GeSi5N8 in I-4, #82 by PBE0@PBE -> calculated widest gap near the Fermi level 5.891 eV, calculated gap between filled and empty levels 5.891 eV
NaBiS2 in R-3m, As substituting for S, 1 in 14 by PBE -> calculated widest gap near the Fermi level 1.182 eV, calculated gap between filled and empty levels 0.000 eV [experiment: NaBiS2 (alloy, Fm-3m): band gap 1.4 eV (nanostructure, optical absorption)]
Ba2ZrTiO6 in P4mm, #99, Cl_O center (next to 2 Zr), 1 in 24 by RPBE -> calculated widest gap near the Fermi level 2.469 eV, calculated gap between filled and empty levels 0.000 eV [experiment: undoped Ba2ZrTiO6 (alloy, Pm-3m): band gap 3.3 eV (diffuse reflectance)]
ferroelectric lithium niobate in R3c, #161, neutral Li_i center, 40-atom cell by LDA -> calculated widest gap near the Fermi level 2.877 eV, calculated gap between filled and empty levels 0.000 eV [experiment: undoped LiNbO3 (R3c): optical gap 3.8 eV (single crystal, onset of fundamental absorption, approximate)]
InGa3Se2S2 in P3m1, #156, neutral V_S center (next to 3 In), 32-atom cell by LDA -> calculated widest gap near the Fermi level 0.400 eV, calculated gap between filled and empty levels 0.400 eV
rutile GeO2 in P42/mnm, neutral O vacancy, 24-atom cell by HSE06@PBE -> calculated widest gap near the Fermi level 1.885 eV, calculated gap between filled and empty levels 1.885 eV [experiment: undoped GeO2 (rutile, P42/mnm): band gap 4.68 eV (10 K, optical absorption)]
BaSr2Ti3O9 in P-3m1, neutral O vacancy (site 2 of 2), 30-atom cell by HSE06 (remark: doubtful) -> calculated widest gap near the Fermi level 2.389 eV
HfZr2TiO8 in I-4, #82, neutral Hf_Zr center (8-fold site), 24-atom cell by revTPSS -> calculated widest gap near the Fermi level 3.517 eV, calculated gap between filled and empty levels 3.517 eV
β-NaFeO2-type lithium thiogallate by HSE06@PBE -> calculated widest gap near the Fermi level 4.176 eV, calculated gap between filled and empty levels 4.176 eV [experiment: band gap 4.15 eV (orthorhombic Pna21, single crystal, optical absorption)]
GaAl4P5 in Cm, #8 by PBE+D3(BJ) -> calculated widest gap near the Fermi level 1.577 eV, calculated gap between filled and empty levels 1.577 eV
LuYO3 in P3m1, #156, Zr_Lu center, under +1% of biaxial strain in the (0001) plane, 1 in 6 by HSEsol -> calculated widest gap near the Fermi level 5.222 eV, calculated gap between filled and empty levels 0.000 eV
SnGeSi2O8 in C2, #5 by optB88-vdW -> calculated widest gap near the Fermi level 3.395 eV, calculated gap between filled and empty levels 3.395 eV
B1 aluminum nitride, neutral V_N center, 32-atom cell by PBE -> calculated widest gap near the Fermi level 3.148 eV, calculated gap between filled and empty levels 0.000 eV [experiment: undoped AlN (phase not stated): band gap 6.2 eV (extrapolated to 0 K, Varshni fit)]
Al4SeS3 in P3m1, #156, neutral V_S center (site 1 of 3), 32-atom cell by r²SCANh -> calculated widest gap near the Fermi level 1.476 eV, calculated gap between filled and empty levels 1.476 eV
WSSe in P3m1, neutral S interstitial, 36-atom cell by HSE06@PBE -> calculated widest gap near the Fermi level 1.043 eV, calculated gap between filled and empty levels 1.043 eV [experiment: WSSe (P3m1): optical gap 1.84 eV (film, 1 layer, photoluminescence band centre)]
KTaO3 in P4/mmm, neutral K vacancy, under -1% of biaxial strain in the (001) plane, 30-atom cell by HSE03 (remark: doubtful: the moment doesn't fit the electron count, so bands are partly filled on this k-mesh) -> calculated widest gap near the Fermi level 3.001 eV, calculated gap between filled and empty levels 0.000 eV, net spin moment of the cell 0.514 μB, largest spin moment on one atom 0.047 μB [experiment: undoped KTaO3 (perovskite, Pm-3m): band gap 3.5 eV]
Cd3ZnSe2Te2 in P3m1, #156, neutral Cd_Se center (next to 3 Cd and 1 Zn), 32-atom cell by r²SCAN+D4 -> calculated widest gap near the Fermi level 0.460 eV
MgZn2O3 in Imm2, #44, Ga_Zn center, 1 in 10 by PBE -> calculated widest gap near the Fermi level 1.338 eV, calculated gap between filled and empty levels 0.000 eV [experiment: MgZn2O3 (alloy, P63mc): band gap 3.99 eV (film, optical transmission)]
Ge3Si3N8 in Imm2, #44, neutral Ge_Si center (6-fold site), 28-atom cell by PBE -> calculated widest gap near the Fermi level 2.072 eV, calculated gap between filled and empty levels 2.072 eV
SnSi4C5 in P3m1, #156, neutral H_i center, 40-atom cell by GFN1-xTB (tight binding) -> calculated widest gap near the Fermi level 0.896 eV, calculated gap between filled and empty levels 0.000 eV
HfZrO4 in Pc by PBEsol0 -> calculated widest gap near the Fermi level 6.077 eV, calculated gap between filled and empty levels 6.077 eV
SnSi5C6 in Cm, #8, Sb_Si center (site 1 of 5), 1 in 10 by SCAN -> calculated widest gap near the Fermi level 1.218 eV, calculated gap between filled and empty levels 0.000 eV
ZrSnS4 in P3m1, #156, Sb_S center (site 3 of 4), 6.25% Sb by LDA -> calculated widest gap near the Fermi level 0.213 eV, calculated gap between filled and empty levels 0.000 eV
Mo4SSe7 in P3m1, #156, Te_Se center (site 4 of 7), 1 in 21 by HSE06@PBE -> calculated widest gap near the Fermi level 1.095 eV, calculated gap between filled and empty levels 1.095 eV
ZnAlInSe4 in I-4, #82 by HSEsol -> calculated widest gap near the Fermi level 2.502 eV, calculated gap between filled and empty levels 2.502 eV
MgZnO2 in P3m1, #156 by BLYP -> calculated widest gap near the Fermi level 2.089 eV, calculated gap between filled and empty levels 2.089 eV [experiment: Mg0.5Zn0.5O (alloy): band gap 4.5 eV (film)]
GeSi2 in P3m1, #156 by MS2 -> calculated widest gap near the Fermi level 1.021 eV, calculated gap between filled and empty levels 1.021 eV
InAl3PAs3 in Pm, #6, neutral V_Al center (site 2 of 3), 32-atom cell by PBEsol -> calculated widest gap near the Fermi level 0.348 eV, calculated gap between filled and empty levels 0.000 eV
Al2PSb in R3m, #160 by HSE06@PBE -> calculated widest gap near the Fermi level 1.036 eV, calculated gap between filled and empty levels 1.036 eV
In3P2As in P3m1, #156 by HSE06 -> calculated widest gap near the Fermi level 1.044 eV, calculated gap between filled and empty levels 1.044 eV
InAlPAs in R3m, #160, neutral O_i center, 28-atom cell by HSE06@PBE -> calculated widest gap near the Fermi level 1.382 eV, calculated gap between filled and empty levels 1.382 eV
Mg3ZnF8 in Pmmm by r²SCAN0 -> calculated widest gap near the Fermi level 9.075 eV, calculated gap between filled and empty levels 9.075 eV